Calculated properties

Q: What does GFN1-xTB (tight binding) give for rock-salt InP (Fm-3m)?
A: The elastic-constant Debye temperature TD is 359.1 K.
In the lab, InP (zincblende, F-43m) shows a Debye temperature of 321 K (0 K).

Task: estimate the rev-vdW-DF2 result for PbSnI4 (R-3m) (remark: without LO-TO splitting).
Answer: ω_max(Γ) 141 cm⁻¹

Q: What does PET-MAD-S 1.6 (machine-learned potential) give for LiZn4PBi2 (P4/mmm) (external pressure of 3 GPa)?
A: The atomic volume is 25 Å³/atom.

Task: estimate the DFT (PBEsol) result for Rb2AgYCl6 (Fm-3m).
Answer: hole eff. mass (directional harmonic avg.) 0.821 m0

Q: What does MACE-MPA-0 (machine-learned potential) give for AgCu2Br3 (Cmcm)?
A: The E_f is -0.3 eV atom⁻¹.

Q: What does DFT (PBE) give for a 2D form of GeIn2S2Te2 (at the lattice parameters of GeBi2S2Te2) (remark: doubtful)?
A: The work function φ is 5.4 eV.

Task: estimate the DFT (PBEsol) result for MnCo7 (P4/mmm).
Answer: net magnetic moment μ 1.3 μ_B/atom

Q: What does DFT (PBE) give for TlI (Fm-3m) (+1% (001) biaxial strain)?
A: The lowest ω_opt(Γ) (< 0 if imaginary) is 35.96 cm⁻¹ and the mean high-frequency relative permittivity is 5.394.
In the lab, unstrained TlI (Cmcm) shows an electronic permittivity of 7.7 (square of refractive index, labelled sodium D line).

Q: What does DFT (PBEsol) give for Ag6InBi (Pmm2) (remark: doubtful: it includes the strain energy of another functional's geometry)?
A: The E_f is 0.0 eV atom⁻¹.

Q: What does PET-OMat-S (machine-learned potential) give for Mn6FeNi (Pm-3)?
A: The atomic volume is 11 Å³/atom.

Task: estimate the MACE-MPA-0 (machine-learned potential) result for KCu3MnS4 (P-43m).
Answer: lowest ω_opt(Γ) (< 0 if imaginary) 31.18 cm⁻¹

Task: estimate the r2SCAN meta-GGA result for Ga4B2N3As3 (Cm).
Answer: atomic volume 15 Å³/atom

Q: What does r2SCAN meta-GGA give for BaMgTe2O7 (Ama2) (-3% uniaxial strain along [100])?
A: The atomic volume is 14 Å³/atom.
When unstrained BaMgTe2O7 (Ama2) is measured, the volume is 14.04 Å³/atom (296 K, diffraction).

Q: What does DFT (PBE) give for FePtNi6 (Pmm2) (-1.5% (001) biaxial strain)?
A: The net magnetic moment μ is 0.9 μ_B/atom.

Task: estimate the MACE-MPA-0 (machine-learned potential) result for LaScO3 (P3m1).
Answer: E_f -3.5 eV atom⁻¹

Task: estimate the HSE06 hybrid DFT result for a 2D form of TlGaTe2 (remark: doubtful).
Answer: conduction band minimum below the vacuum level 4.3 eV

Task: estimate the PBE+U result for CsMnAs3O9 (R3).
Answer: net magnetic moment μ 0.0 μ_B/atom

Task: estimate the DFT-LDA result for In2YAlN4 (Ama2).
Answer: E_f -0.9 eV atom⁻¹

Q: What does HSEsol give for FeS (Fm-3m) (remark: not the ground state)?
A: The computed band gap is 0.0 eV.
Experiment gives FeS (phase not stated) a band gap of 0.1 eV.

Task: estimate the DFT (PBEsol) result for L12 PdCu3 (Pm-3m) (remark: without LO-TO splitting).
Answer: ω_max(Γ) 250 cm⁻¹

Q: What does DFT (PBE) give for ordered Sn0.25Ge0.25Si0.5O2 (Pmmm)?
A: The atomic volume is 10 Å³/atom.

Q: What does AM05 give for Li3Sb (P4/mmm)?
A: The electronic density of states near the Fermi level (within about 0.2 eV) is 0.461 states/eV per atom and the mean carrier speed at the Fermi energy is 5.608 10⁵ m/s.

Task: estimate the HSE06@PBE result for ordered Ba0.5Ca0.5HfO3 (Pmm2).
Answer: computed band gap 5.4 eV

Q: What does PBE+D3(BJ) give for ordered AlSe0.25S0.75 (P3m1) (at the lattice parameters of Ga4SeS3)?
A: The lowest ω_opt(Γ) (< 0 if imaginary) is 30.66 cm⁻¹, the mean high-frequency relative permittivity is 6.215, the orientationally averaged refractive index in the long-wavelength limit is 2.493 and the double refraction (ne − no) is -0.286.

Task: estimate the DFT (PBEsol) result for ScGa2AlO6 (P4/mmm) (external pressure of 6 GPa).
Answer: volume strain εV -4.300 %

Task: estimate the PBE+U result for NaSbMn2O6 (P4mm).
Answer: atomic volume 12 Å³/atom

Task: estimate the DFT (PBE) result for CrB-type CaSi (Cmcm).
Answer: lattice parameter a 4.536 Å, lattice parameter b 10.77 Å, c-axis length 3.900 Å, mass per unit volume 2.377 g/cm3, ⟨dNN⟩ 2.768 Å and min. NN distance for Ca 3.086 Å
When it is measured, a = 4.59, b = 10.795, c = 3.91 Å (diffraction, on the paper's own axes) and the density is 2.39 g/cm³.

Q: What does r2SCAN meta-GGA give for O3-NaVS2 (remark: not the ground state)?
A: The maximum local spin moment is 1.854 μB.

Task: estimate the GFN1-xTB (tight binding) result for a 2D form of ordered W0.5Mo0.5S2 (uniaxially strained in-plane by +2%, normal to a shortest lattice vector).
Answer: lowest ω_opt(Γ) (< 0 if imaginary) 114.6 cm⁻¹

Task: estimate the r2SCAN meta-GGA result for hexagonal close-packed Al.
Answer: electronic density of states near the Fermi level (within about 0.2 eV) 0.392 states/eV per atom and mean carrier speed at the Fermi energy 15.29 10⁵ m/s

Task: estimate the optB88-vdW result for B2NP (Amm2) (external pressure of 1 GPa) (remark: doubtful).
Answer: hole eff. mass (directional harmonic avg.) 0.502 m0

Task: estimate the WC result for Sn2PbSi5 (Cmm2) (remark: doubtful: it includes the strain energy of another functional's geometry).
Answer: E_f 0.2 eV atom⁻¹